Formula	Symmetry	Case	Functional	Remark	Result	measured
tin sulfide (SnS₂)	-	two-dimensional structure	DFT-PBEsol	-	mean distance to the nearest neighbour 2.568 Å; height between the outermost atoms 2.949 Å; lattice constant a 3.641 Å; mean distance from the Sn site to its 6 nearest neighbours 2.568 Å	-
BaCaTi2O6	Fm-3m	-1.5% biaxial strain in the (111) plane	rigid-ion Morse (force field)	-	volume 12 Å³/atom	-
SSeW	-	two-dimensional structure, +1% in-plane biaxial strain	MACE-MPA-0+D3(BJ) (machine-learned potential)	-	energy relative to the unstrained cell 2.768 meV/atom; mean in-plane stress, positive in tension 1.462 N/m	-
monoclinic cadmium aluminum gallium sulfide (Cd₂Al₃GaS₈)	C2	+3% (010) biaxial strain	PET-OMAD-S (machine-learned potential)	-	energy relative to the unstrained cell 5.324 meV/atom; mean in-plane stress, positive in tension 1.211 GPa	-
trigonal Be₂Cd₃SSe₅Zn	P3m1	-	DFT-PBE	-	calculated band gap 0.7 eV	-
monoclinic cadmium zinc tungsten oxide (CdZnW₂O₈)	P2	+1.6% equibiaxial strain in (100), other strain components zero	DFT-PBEsol	doubtful	mean electron effective mass 1.71 m_e	-
orthorhombic Fe-Co-Pt-Ni compound FeCoPtNi	Pmmm	-	PET-OMat-S (machine-learned potential)	-	volume 12 Å³/atom	-
orthorhombic silver indium gallium telluride (Ag₂InGaTe₄)	Fmm2	-	r2SCAN+D4	-	calculated smallest direct gap 0.201 eV	AgGa0.5In0.5Te2 (alloy, I-42d): band gap 1.14 eV (film, optical absorption)
ZrSSe	C2/m	-0.75% uniaxial strain along [010]	PBE+D3(BJ)	-	volume 23 Å³/atom	-
orthorhombic tin niobium germanide (SnNb₃Ge₄)	Pmm2	-	DFT-PBE	-	formation energy 0.3 eV/atom	-
trigonal Ge₂HfMgO₅	P3m1	-	r2SCAN+rVV10	-	lattice constant a 3.188 Å; density 5.263 g/cm³; mean distance to the nearest neighbour 2.011 Å	-
monoclinic ordered PdGe₀.₅Si₀.₅	P2₁	+2.4% equibiaxial strain in (001), other strain components zero	DFT-PBEsol	-	density of states within about 0.2 eV of the Fermi level 0.323 states/eV per atom; energy relative to the unstrained cell 17.89 meV/atom; mean in-plane stress, positive in tension 7.543 GPa	-
monoclinic ordered Ge₀.₅Si₀.₅O₂	C2	+0.75% (001) biaxial strain	DFT-PBEsol	-	lattice constant a 8.978 Å; lattice constant b 5.073 Å; lattice constant c 8.412 Å; density 2.856 g/cm³; mean distance to the nearest neighbour 1.688 Å; shortest distance from Ge to its first shell of neighbours 1.759 Å	-
hexagonal molybdenum nitride (MoN)	P6₃/mmc	+1.6% strain applied along the [0001] axis	DFT-PBEsol	-	volume 10 Å³/atom	unstrained MoN (P63mc): volume 10.01 Å³/atom (diffraction)
orthorhombic thallium bismuth tungsten oxide (TlBiW₂O₆)	Pmm2	-	PET-OMat-S (machine-learned potential)	-	volume 14 Å³/atom	-
tetragonal Br₂Cs₂F₄Zr	P4/mmm	-	DFT-PBE	without LO-TO splitting	highest zone-center phonon frequency 554 cm-1	-
L12 Au3Pd	Pm-3m	-	DFT-PBEsol	-	formation energy -0.1 eV/atom	Au3Pd (alloy, Fm-3m): formation enthalpy -32 kJ/mol (298 K, direct reaction calorimetry)
trigonal ordered Cd₀.₅Zn₀.₅O	P3m1	-2% strain applied along the [0001] axis	SevenNet-l3i5 (machine-learned potential)	without LO-TO splitting	highest zone-center phonon frequency 525 cm-1	-
orthorhombic hafnium vanadium oxide (HfVO₄)	Pmc2₁	-	DFT-PBEsol	doubtful	formation energy -2.8 eV/atom	-
PtPd2Ni3Si3	Pm	+2% biaxial strain in the (001) plane, other dimensions held	DFT-PBEsol	-	density of states within about 0.2 eV of the Fermi level 0.259 states/eV per atom	-
trigonal Ir-Rh-Ni-Al compound IrRhNiAl₃	P3m1	-	SevenNet-0 (machine-learned potential)	-	formation energy -0.9 eV/atom	-
vanadium tin sulfide (VSnS₄)	-	two-dimensional structure, -2% in-plane biaxial strain	DFT-HSE06	doubtful: the run may have ended in a false, metastable or unconverged electronic or spin state	largest spin moment on one atom 1.201 μB	-
rhombohedral Bi₂GeI₂Sb₂	R3̄m	-	DFT-PBE	-	calculated band gap 0.3 eV	-
orthorhombic Au₂CNa₄Se	Amm2	-	DFT-PBEsol	-	volume 20 Å³/atom	-
hexagonal indium scandium oxide (InScO₃)	P6₃/mmc	-	DFT-PBEsol	-	volume 13 Å³/atom	-
rhombohedral scandium indium oxide (ScIn₃O₆)	R3	-	DFT-PBE	-	lattice constant a 5.509 Å; lattice constant c 14.67 Å; density 6.270 g/cm³; mean distance to the nearest neighbour 2.122 Å; shortest distance from Sc to its first shell of neighbours 2.085 Å; longest distance from Sc to its first shell of neighbours 2.208 Å	-
tetragonal calcium magnesium fluoride (CaMgF₄)	P4/mmm	-	PET-MAD-S 1.6 (machine-learned potential)	-	formation energy -3.9 eV/atom	-
tetragonal B₅CLa	P4mm	-	MACE-MPA-0 (machine-learned potential)	-	formation energy -0.5 eV/atom	-
RuNiSi4	R-3m	-	MACE-MPA-0 (machine-learned potential)	-	shear modulus (Hill average) 18.15 GPa; Young's modulus (Hill average) 52.38 GPa; elastic constant C11 172.1 GPa; elastic constant C12 139.0 GPa; elastic constant C13 135.7 GPa; elastic constant C33 234.9 GPa	-
Sb₂SeTe₂	-	two-dimensional structure	DFT-PBEsol	-	ionization energy 5.0 eV	-
hcp Zn	-	under 5 GPa	DFT-PBE	-	calculated band gap 0.0 eV	Zn (P63/mmc) at ambient pressure: band gap 0 eV (a metal, no gap)
KNbO3	Pm-3m	+2% biaxial strain in the (001) plane, other dimensions held	DFT-PBE	-	energy relative to the unstrained cell 13.90 meV/atom; mean in-plane stress, positive in tension 8.053 GPa	-